SnSbTe3 (P-1)
functional: r2SCAN+rVV10
DOS within ~0.4 eV of EF: 0.410 states/eV per atom

CuHgSI (Pna21)
functional: HSE06
E_form: -0.39 eV/atom

rutile GeO2 (P42/mnm), Co substituting for Ge, 1 in 16
functional: PBEsol
remark: doubtful
computed widest DOS gap near the Fermi level EF: 0.950 eV
measured: undoped GeO2 (rutile, P42/mnm): band gap = 4.6 eV (single crystal, spectroscopic ellipsometry)

ZrNbNO3(1 0 0) slab (P21), d_slab = 10.0 Å
functional: HSE06
CBM depth below vacuum: 3.93 eV

In2Al4PSb5 (P1), neutral In-on-Al antisite (site 4 of 4), 24-atom cell
functional: HISS
computed widest DOS gap near the Fermi level EF: 1.334 eV
computed E_gap (HOMO-LUMO): 1.334 eV

CsBr2(1 1 0) slab (I4/mmm), d_slab = 3.4 Å
functional: MS1
remark: doubtful: it includes the strain energy of another functional's geometry
surface energy per unit area: 0.08 J/m^2

InGaS3 (Cc)
functional: r²SCAN
remark: doubtful: the cell and its end members may not have kept one structure
mixing enthalpy with respect to Cc Ga2S3 and Cc In2S3: 11.45 meV per atom

La2PdAs (Cmcm), (110) surface, 8.1 Å film
functional: MACE-MPA-0 (machine-learned potential)
surface energy per unit area: 0.96 J/m^2

YNiGe (Pnma), neutral nickel antisite on the germanium site, 24 atoms per supercell
functional: PBEsol
DOS within ~0.4 eV of EF: 0.628 states/eV per atom

RhPSe (P213)
functional: PBEsol+DMFT
maximum long-time d-shell magnetic moment in the paramagnetic phase: 0.000 μB
largest instantaneous d-electron local moment: 1.175 μB

Sc3Cu3SiGe2 (P31m), gold at the copper position, 1 in every 9 substituted
functional: vdW-DF-C09
remark: doubtful: it includes the strain energy of another functional's geometry
ΔE_sub: -0.19 eV

scandium(III) telluride (C2/m), neutral native tellurium interstitial, Te-rich limit, 30-atom supercell
functional: HSE06
remark: doubtful: it includes the strain energy of another functional's geometry
E_f: 1.78 eV

Ti7VSi8 (Pmmm)
functional: HSE06
DOS within ~0.4 eV of EF: 0.450 states/eV per atom

YCo2Zn(11-20) slab (R3m), d_slab = 8.0 Å
functional: SevenNet-l3i5 (machine-learned potential)
surface energy per unit area: 1.39 J/m^2

YAuCuSi2 (I-4m2), (100) surface, 8.1 Å film
functional: HSEsol
computed electronic band gap: 0.00 eV

germanium diselenide (I-42d)
functional: HSE06
computed widest DOS gap near the Fermi level EF: 2.598 eV
computed E_gap (HOMO-LUMO): 2.598 eV
measured: GeSe2 (amorphous): optical gap = 2.2 eV (optical absorption)

ordered SrIn1.5Ga0.5O4 (R-3m)
functional: HSE06
atomic volume: 14.4 Å³/atom

Fe2PdNi6, (001) film, about 7 Å thick (on the ordered crystal's own axes), with Pt for the outermost Ni
functional: SOGGA
net magnetic moment μ: 1.09 μB/atom

Ni2PdSi4 (Cm)
functional: r²SCAN
average distance between Pd and its 8 nearest neighbours: 2.514 Å
average distance between Ni and its 8 nearest neighbours: 2.399 Å

Co4PdPt4Ni4 (I4/m)
functional: r²SCAN
remark: doubtful: it includes the strain energy of another functional's geometry
mixing enthalpy with respect to I4/m Co4Pt5Ni4 and I4/m Co4Pd5Ni4: -17.59 meV per atom

Pt8PdCu2 (C2/m)
functional: HISS
DOS within ~0.4 eV of EF: 0.651 states/eV per atom

ordered AlAs0.4Sb0.6(11-20) slab (R3m), d_slab = 4.2 Å
functional: HSE06
surface energy per unit area: 0.51 J/m^2

V2Se3(1 0 0) slab (P-1), d_slab = 12.3 Å
functional: HSE06
remark: not the ground state
net magnetic moment μ: 0.80 μB/atom

RbScTe2 (P63/mmc), neutral vacancy on the scandium sublattice, 32-atom host supercell, chemical potentials taken from the elemental phases
functional: PBEsol
E_f: 5.49 eV